Calculated properties

Ni3Pt2Al4 in #12 by r²SCAN → nearest neighbours (Ni–Ni) 2.47 Å, nearest neighbours (Ni–Al) 2.48 Å, nearest neighbours (Pt–Al) 2.54 Å
NpI4 in #15 by r2SCAN+rVV10 shifted to the HSE06 gap → refractive index at 589 nm (at 33° from a) 2.41, refractive index at 589 nm (at 6° from b) 2.59, refractive index at 589 nm (at 34° from c) 2.72
C6H6CuIN2O in #14 by r2SCAN+rVV10 shifted to the HSE06 gap → calculated onset above band gap 0.57 eV, onset of direct absorption at 10 per μm 3.08 eV, direct absorption at 589 nm 0.36 per μm, efficiency of an ideal solar cell 0.5 μm thick by direct absorption 14.4 %
CaMn2PuO6 in #8 by r2SCAN+U → electrons per atom (filled shells, O 2p) 5.0, band centre from the Fermi level (filled shells, O 2p) -4.18 eV
Tl3La2BiSe6 in #12 by r2SCAN+rVV10 → mean electron effective mass 0.26 m_e
Y4CPSe2 in P2/m by r²SCAN → wavelength (dip in reflectance) 420 nm, reflectance (dip in reflectance) 25 %
CaSnS3 in R-3 by r²SCAN → calculated band gap 2.18 eV; vs expt.: CaSnS3 (orthorhombic, Pnma): band gap 1.72 eV (film)
Cs3Cu2CdCl9 in #12 by r2SCAN+U+rVV10 → electrons per atom (filled shells, Cs 5p) 6.0, band centre from the valence band top (filled shells, Cs 5p) -6.03 eV, electrons per atom (filled shells, Cu 3d) 9.4, band centre from the valence band top (filled shells, Cu 3d) -3.46 eV, electrons per atom (filled shells, Cd 4d) 10, band centre from the valence band top (filled shells, Cd 4d) -7.21 eV
C12H10CuN6S2 in #15 by r2SCAN+rVV10 → net magnetic moment 0.00 μB/atom
Ti2Pd2Cu2InAl in P-4m2 by r²SCAN → reflectance (450 nm) 41 %, reflectance (550 nm) 40 %, reflectance (633 nm) 45 %, reflectance (650 nm) 46 %
K2LiBi in #63 by r2SCAN+rVV10 → electron density of states mass 0.14 m_e, effective density of conduction states at 300 K 1.4e+18 per cm³, distance to the next conduction band 0.75 eV, hole mass 2.1 m_e, hole density of states mass 2.7 m_e, effective density of valence states at 300 K 1.1e+20 per cm³
elemental lithium in #229 by r²SCAN → elastic constant (C11) 14.3 GPa, elastic constant (C12) 12.4 GPa, elastic constant (C44) 11.1 GPa; vs expt.: C11 13.5 GPa (bcc, 298 K), C12 11.4 GPa (300 K), C44 9.6 GPa (single crystal)
CsInCl4 in #88 by HSE06 → calculated band gap 5.28 eV
Ba2ZnIn3Ga4 in P-4m2 by r²SCAN → width of hyperbolic range 0.00 eV, mean interband ε2 from 800 to 2500 nm 27
BaLaZnRuO6 in #82 by HSE06 → calculated band gap 2.63 eV
C4H7K3O12P2 in P-1 by HSE06 → calculated least direct gap 6.90 eV, calculated band gap with spin-orbit coupling 6.87 eV
Sr2AlSbSe5 in #36 by r2SCAN+rVV10 → formation energy -1.44 eV/atom
Sr5(AsO4)3F apatite by r2SCAN shifted to the HSE06 gap → refractive index at long wavelengths 1.69, electronic permittivity 2.84, refractive index at 589 nm 1.70, birefringence at long wavelengths 0.003, birefringence at 589 nm 0.003, Abbe number 59
LaZr4Zn5 in #123 by r²SCAN → resistivity times mean free path along worst axis 63.0 ×10⁻¹⁶ Ω m², spin polarisation of current 4 %
TaNb2O7F in Cmmm by r²SCAN → hole mass (along c) 1.4 m_e, hole mass (along a) 2.4 m_e, hole mass (along b) 5.8 m_e
C4H2O3 in P212121 by r2SCAN+rVV10 shifted to the HSE06 gap → refractive index at 589 nm (along a) 1.60, refractive index at 589 nm (along b) 1.58, refractive index at 589 nm (along c) 1.92
Ta2IrPd6 in #12 by r²SCAN → states at the Fermi level 0.52 per eV per atom
Rb2LiBiCl6 in #225 by r2SCAN+rVV10 → highest NQR line (Cl) 9.07 MHz
ScCoCu in #74 by r²SCAN → elastic constant (C11) 194 GPa, elastic constant (C12) 84.9 GPa, elastic constant (C13) 107 GPa, elastic constant (C22) 249 GPa, elastic constant (C23) 74.1 GPa, elastic constant (C33) 168 GPa